DFT results

| formula | space group | case | experiment | method | remark | calculated bandgap [eV] |
|---|---|---|---|---|---|---|
| ScSbSe3 | Cm | - | - | HISS+SOC | - | 1.09 |
| PrMnGe | #129 | - | - | PBEsol+SOC | - | 0.00 |
| RhPd4 | R-3m | (10-11) surface, 4.7 Å film | - | HSE06 hybrid DFT | - | 0.00 |
| Ca2Zn3 | #127 | - | - | OFR2 | - | 0.00 |
| TlNO2 (10-10) surface | #152 | 15.9 Å thin film | - | DFT-LDA | doubtful: the cells may differ in a second way, such as a distortion that only some of them made, so their differences needn't come from the stated change | 1.69 |
| CdHgS2 | P3m1 | (11-20) surface, 6.2 Å film | - | HSE12s | - | 2.63 |
| SnGe3S2Se2 (11-20) surface | #160 | 5.9 Å thin film | - | HSEsol | - | 0.82 |
| MgSn3O4 | I4mm | sheet, 1 layer | - | DFT-LDA | - | 0.95 |
| ordered In0.6Al0.4Sb | #160 | - | - | TASK | - | 1.09 |
| NbPtPd4 | #65 | - | - | HSE06 hybrid DFT | - | 0.00 |
| Mo2CoB2 (100) surface | #71 | 6.3 Å thin film | - | HSE06 hybrid DFT | - | 0.00 |
| PtNiF2 (11-20) surface | #166 | 4.2 Å thin film | - | HSE06 hybrid DFT | - | 0.00 |
| BaAg2Sn2 | I4/mmm | (100) surface, 9.6 Å film | - | r²SCAN+SOC | - | 0.00 |
| CoAu3Cu2Sn6 (100) surface | #12 | 13.0 Å thin film | - | HSE06 hybrid DFT | - | 0.00 |
| MgY2GeO6 (11-20) surface | #148 | 5.4 Å thin film | - | HSE06 hybrid DFT | - | 4.78 |
| ordered Si0.5Ge0.25Sn0.25 (100) surface | #40 | 12.1-Å-thick slab passivated with hydrogen | - | HSE06 hybrid DFT | - | 1.25 |
| LaVO4 (001) surface | #88 | 5.9 Å thin film | bulk LaVO4 (monoclinic monazite, P21/c): band gap 3.5 eV (powder) | WC | - | 3.40 |
| KCaAs (100) surface | #129 | 7.6 Å thin film | - | r²SCAN+D3(BJ) | - | 1.09 |
| Ba5Cd6 | P-6m2 | - | - | HSE06 hybrid DFT | - | 0.00 |
| CuZnAs (110) surface | #216 | 10.1 Å thin film | - | r²SCAN+rVV10 | - | 0.00 |
| Rh3Pt | I4/mmm | (100) surface, 3.8 Å film | - | HISS | - | 0.00 |
| ScRhGe (010) surface | #62 | 8.2 Å thin film | - | DFT (PBEsol) | - | 0.00 |
| SrGeF | - | (11-20) film, about 8 Å thick (on the ordered crystal's own axes), with Sn for the outermost Ge | - | r2SCAN meta-GGA | - | 0.40 |
| ordered Mg0.4Zn0.6S | #44 | - | - | HSE06 hybrid DFT | - | 3.64 |
| Ca4SbTe2Br | #66 | - | - | HSE06 hybrid DFT | - | 1.28 |
| Sc2Ni2Zn (010) surface | #71 | 7.7 Å thin film | - | HSE06 hybrid DFT | - | 0.00 |
| Ir4Mg2CdSi | Fmm2 | - | - | HSE12s | - | 0.00 |
| RuP3 (001) surface | #2 | 3.6 Å thin film | - | r²SCAN+D3(BJ) | - | 0.00 |
| Hf3MoC3N | #38 | - | - | WC | - | 0.00 |
| BaPdO3 (10-10) surface | #186 | 14.7 Å thin film | - | HSE06 hybrid DFT | - | 3.26 |
| MgCo4Ge6 | I-42m | - | - | HSE06 hybrid DFT | - | 0.00 |
| Rh5Ge2Si (100) surface | #55 | 10.7 Å thin film | - | rev-vdW-DF2 | - | 0.00 |